DFT results

r2SCAN+rVV10 run on BaLu2Te4 [Pnma] finished: volume per atom = 33.9 Å3/atom [lab value: volume 33.78 Å³/atom (293 K, diffraction)]
r²SCAN run on Ag3VCl2F6 [C2/m] finished: energy spacing of the two uppermost valence bands = 0.07 eV
r²SCAN run on double perovskite Ca2LaRuO6, 99Ru Mössbauer resonance finished: Ru Mössbauer isomer shift with respect to ruthenium metal = 0.05 mm/s, electric quadrupole interaction parameter eQV_zz for ruthenium = -0.21 mm/s, V_zz(Ru) = -2.65 ×10²¹ V/m², EFG asymmetry parameter η at the Ru site = 0.70
r²SCAN run on Sc8Fe2Pt [C2/m] finished: computed energy gap = 0.00 eV